First-principles data

When Ba5Al6O14 in Cmc21 (temperature: 300) is calculated with DFT (PBEsol), the c-axis lattice thermal conductivity at 300 K (BTE, PBEsol) is 2.12 W/(m·K). In the lab, LiTaO3 (R3c) shows a thermal conductivity of 4.4 W/(m K) (trigonal). We ran DFT (PBEsol) on ferroelectric LiTaO3 in R3c (temperature: 300) and found that its c-axis lattice thermal conductivity at 300 K (BTE, PBEsol) is 7.11 W/(m·K). As measured, Si3N4 (P31c) has a thermal conductivity of 59 W/(m K) (300 K). When alpha-trisilicon tetranitride in P31c (temperature: 300) is calculated with DFT (PBEsol), the c-axis lattice thermal conductivity at 300 K (BTE, PBEsol) is 142.81 W/(m·K). When ordered ZnSe0.2S0.8 in I-4 (temperature: 300) is calculated with DFT (PBEsol), the c-axis lattice thermal conductivity at 300 K (BTE, PBEsol) is 22.76 W/(m·K). When chalcopyrite silver aluminium diselenide (temperature: 300, grain: 20) is calculated with DFT (PBEsol), the c-axis lattice thermal conductivity at 300 K (BTE, PBEsol) is 0.76 W/(m·K). We ran DFT (PBEsol) on CdBeSe2 in I-42d (temperature: 300) and found that its c-axis lattice thermal conductivity at 300 K (BTE, PBEsol) is 6.56 W/(m·K). When Ga2Sn2S5 in Pna2_1 (temperature: 300) is calculated with DFT (PBEsol), the c-axis lattice thermal conductivity at 300 K (BTE, PBEsol) is 1.19 W/(m·K). We ran DFT (PBEsol) on Ga5P3Se3 in Pmm2 (temperature: 300, grain: 20) and found that its c-axis lattice thermal conductivity at 300 K (BTE, PBEsol) is 6.47 W/(m·K). We ran DFT (PBEsol) on Tb2SeS2 in Immm (temperature: 300) and found that its c-axis lattice thermal conductivity at 300 K (BTE, PBEsol) is 3.29 W/(m·K). When Sc3AlO6 in R-3 (temperature: 300) is calculated with DFT (PBEsol), the c-axis lattice thermal conductivity at 300 K (BTE, PBEsol) is 14.86 W/(m·K). When Ca6ZrO8 in Fm-3m (temperature: 300) is calculated with DFT (PBEsol), the c-axis lattice thermal conductivity at 300 K (BTE, PBEsol) is 6.69 W/(m·K). Experiment gives MgSiN2 (Pna21) a thermal conductivity of 21.9 W/(m K) (ceramic). When orthorhombic magnesium silicon nitride (temperature: 300) is calculated with DFT (PBEsol), the c-axis lattice thermal conductivity at 300 K (BTE, PBEsol) is 54.26 W/(m·K).